Simulation summary

When Ni-site Ag (Ag_Ni) in Cu5Ni2Pt (Pbam) (1 in 8) is calculated with r2SCAN, the length of lattice vector a is 5.124 Å, the lattice parameter b is 10.24 Å, the c-axis lattice parameter is 3.635 Å, the average nearest-neighbor distance at the 12-coordinate dopant site is 2.629 Å and the relative change in volume per atom is 1.896 %.

We ran HSE06 on Si-site Pd (Pd_Si) in beta-cristobalite silicon(IV) oxide (I-42d) (1 in 16) and found that its length of lattice vector a is 5.074 Å, its c-axis lattice parameter is 7.128 Å, its average nearest-neighbor distance at the 4-coordinate dopant site is 1.898 Å and its relative change in volume per atom is -0.467 %.

We ran r2SCAN on ordered In0.75Al0.25N (R-3m) and found that its length of lattice vector a is 3.184 Å, its c-axis lattice parameter is 31.49 Å, its D_calc is 7.701 g cm⁻³, its avg. NN distance r_NN is 2.235 Å and its smallest interatomic separation is 2.142 Å.

When tellurium disulfide (C2) is calculated with HSE06+D3, the length of lattice vector a is 8.444 Å, the lattice parameter b is 4.361 Å, the c-axis lattice parameter is 4.814 Å, the D_calc is 3.592 g cm⁻³, the avg. NN distance r_NN is 2.176 Å and the angle β between the conventional lattice vectors a and c is 90.29 °.

We ran r2SCAN on CoTaGe (F-43m) and found that its length of lattice vector a is 5.663 Å.

We ran r2SCAN on Co-site Ni (Ni_Co) (16-fold site) in Co5Zr (F-43m) (1 in 20) and found that its length of lattice vector a is 6.709 Å, its average nearest-neighbor distance at the 16-coordinate dopant site is 2.804 Å and its relative change in volume per atom is -0.309 %.

We ran HSE06+D3 on ordered In0.25Ga0.75Se0.75S0.25 (Pm) and found that its length of lattice vector a is 6.557 Å, its lattice parameter b is 3.781 Å, its c-axis lattice parameter is 16.46 Å, its D_calc is 4.825 g cm⁻³, its avg. NN distance r_NN is 2.432 Å and its angle β between the conventional lattice vectors a and c is 90.12 °.

When ordered WVS2.5Te1.5 (P3m1) is calculated with rVV10, the length of lattice vector a is 3.357 Å and the c-axis lattice parameter is 25.98 Å.

We ran PBEsol on Co-site Ti (Ti_Co) in chi-Co3W (1 in 18) and found that its length of lattice vector a is 5.086 Å, its c-axis lattice parameter is 4.080 Å, its average nearest-neighbor distance at the 12-coordinate dopant site is 2.572 Å and its relative change in volume per atom is 2.182 %.

We ran r2SCAN+D3(BJ) on hafnium(IV) sulfide (Cmc21) and found that its length of lattice vector a is 3.623 Å, its lattice parameter b is 6.272 Å, its c-axis lattice parameter is 11.85 Å, its D_calc is 5.984 g cm⁻³, its avg. NN distance r_NN is 2.534 Å and its Hf–neighbour distance averaged over the 6 closest atoms is 2.534 Å. In experiments on HfS2 (hexagonal, P-3m1), the density is 6 g/cm³.

When Cr5MgSe8 (I-4m2) is calculated with PBEsol, the length of lattice vector a is 7.445 Å and the c-axis lattice parameter is 10.52 Å.

We ran r2SCAN on P substituting for Bi in NiBiTe (P3m1) (1 in 9) and found that its length of lattice vector a is 3.901 Å, its c-axis lattice parameter is 5.474 Å, its average nearest-neighbor distance at the 3-coordinate dopant site is 2.230 Å and its relative change in volume per atom is -0.975 %.

We ran r2SCAN on SnTi4PN2 (P-6m2) and found that its length of lattice vector a is 3.137 Å, its c-axis lattice parameter is 12.44 Å, its D_calc is 5.782 g cm⁻³, its avg. NN distance r_NN is 2.264 Å and its smallest interatomic separation is 2.102 Å.

When famatinite Cu3SbS4 (I-42m) is calculated with r2SCAN, the length of lattice vector a is 5.372 Å and the c-axis lattice parameter is 10.74 Å. Experiment gives it a = 5.385, c = 10.754 Å (diffraction).

We ran r2SCAN on Ca2SiS4 (Fddd) and found that its length of lattice vector a is 7.458 Å, its lattice parameter b is 12.04 Å and its c-axis lattice parameter is 15.10 Å.

When C substituting for N (site 2 of 3) in Hf3Zr4N7 (R3) (1 in 14) is calculated with r2SCAN, the length of lattice vector a is 8.552 Å, the c-axis lattice parameter is 7.916 Å, the average nearest-neighbor distance at the 6-coordinate dopant site is 2.260 Å and the relative change in volume per atom is 0.590 %.

We ran r2SCAN on Sn-site Pb (Pb_Sn) in SnPd2Sr5 (Fmmm) (1 in 4) and found that its length of lattice vector a is 11.79 Å, its lattice parameter b is 11.79 Å, its c-axis lattice parameter is 15.43 Å, its average nearest-neighbor distance at the 10-coordinate dopant site is 3.626 Å and its relative change in volume per atom is 0.285 %.

When Y-site Sc (Sc_Y) (site 1 of 2) in hexagonal GaYO3 (P63cm) (1 in 6) is calculated with r2SCAN, the length of lattice vector a is 5.998 Å, the c-axis lattice parameter is 11.59 Å, the average nearest-neighbor distance at the 7-coordinate dopant site is 2.196 Å and the relative change in volume per atom is -2.070 %.

We ran r2SCAN on Mo-site Lu (Lu_Mo) in wolframite-type nickel(II) molybdate (1 in 8) (remark: not the ground state) and found that its length of lattice vector a is 4.552 Å, its lattice parameter b is 5.617 Å, its c-axis lattice parameter is 4.906 Å, its average nearest-neighbor distance at the 6-coordinate dopant site is 2.185 Å and its relative change in volume per atom is -0.352 %.

We ran r2SCAN on Al2CuRu (Fm-3m) and found that its length of lattice vector a is 5.936 Å, its D_calc is 6.943 g cm⁻³, its avg. NN distance r_NN is 2.570 Å and its smallest interatomic separation is 2.570 Å.

When Te-site I (I_Te) in Ti2Te3 (R-3) (1 in 18) is calculated with r2SCAN, the length of lattice vector a is 6.807 Å, the c-axis lattice parameter is 19.05 Å, the average nearest-neighbor distance at the 4-coordinate dopant site is 2.935 Å and the relative change in volume per atom is 0.580 %.

We ran PBEsol on Hg substituting for In (site 1 of 3) in Sr2In3 (C2/m) (1 in 18) and found that its length of lattice vector a is 10.98 Å, its lattice parameter b is 11.04 Å, its c-axis lattice parameter is 5.160 Å, its average nearest-neighbor distance at the 4-coordinate dopant site is 2.999 Å and its relative change in volume per atom is -0.184 %.

We ran PBEsol on Rh2UGe2 (Cmme) (remark: not the ground state) and found that its length of lattice vector a is 5.835 Å, its lattice parameter b is 5.840 Å and its c-axis lattice parameter is 10.01 Å.

When InPd2Tb2 (P4/mbm) is calculated with PBEsol, the length of lattice vector a is 7.598 Å, the c-axis lattice parameter is 3.693 Å, the D_calc is 10.05 g cm⁻³, the avg. NN distance r_NN is 2.833 Å and the smallest interatomic separation is 2.772 Å. In experiments on it, a = 7.67, c = 3.72 Å (neutron diffraction).